{"formula": "PdTi₂Ge₂", "sg": "P4/mbm", "xc": "PET-OMAD-S (machine-learned potential)", "elastic stiffness c44 [GPa]": 91.29, "maximum zone-centre phonon frequency ω_max of the modelled cell [cm⁻¹]": 315.9, "Poisson's ratio ν_H in the Hill approximation": 0.298, "polycrystalline longitudinal sound velocity [km s⁻¹]": 5.462, "polycrystalline shear wave velocity [km s⁻¹]": 2.929, "Debye temperature from elastic wave velocities [K]": 391.6}
{"formula": "K₄H₃F", "sg": "I4/mmm", "xc": "DFT-r2SCAN", "calculated lowest direct bandgap [eV]": 4.151}
{"formula": "VMn3Se6", "sg": "R3", "case": "Co substituting for Mn (site 2 of 3), 1 in 9", "xc": "PBEsol+DMFT", "remark": "not the ground state", "maximum dynamically screened moment of a d shell in the paramagnetic state [Bohr magnetons]": 3.251, "maximum equal-time d-shell moment [Bohr magnetons]": 3.495}
{"formula": "Al₂PAs", "sg": "I-42d", "xc": "DFT-r2SCAN", "remark": "doubtful", "electron effective mass [m0]": 0.32}
{"formula": "MoTiHfSi₆", "sg": "P2", "case": "neutral Si_Ti center, 36 atoms/cell", "xc": "HSE12s", "D(E) averaged from about 0.4 eV below to about 0.4 eV above E_F [states/eV per atom]": 0.255}
{"formula": "PdNiGe", "sg": "P4/nmm", "case": "Mo substituting for Pd, 12.5% Mo", "xc": "DFT-HSE06", "D(E) averaged from about 0.4 eV below to about 0.4 eV above E_F [states/eV per atom]": 0.239}
{"formula": "face-centered cubic palladium", "case": "As_Pd center, 1 in every 27 substituted", "xc": "DFT-PBEsol", "substitution energy [eV]": -1.27}
{"formula": "rock-salt manganese mononitride", "xc": "DFT-r2SCAN", "total magnetization of the cell [Bohr magnetons]": 59.2, "largest atomic spin magnetic moment [Bohr magnetons]": 3.482, "observed": "MnN (theta-MnN, tetragonally distorted NaCl type, I4/mmm): ordered moment 3.3 μB (for Mn, 300 K, neutron powder diffraction)"}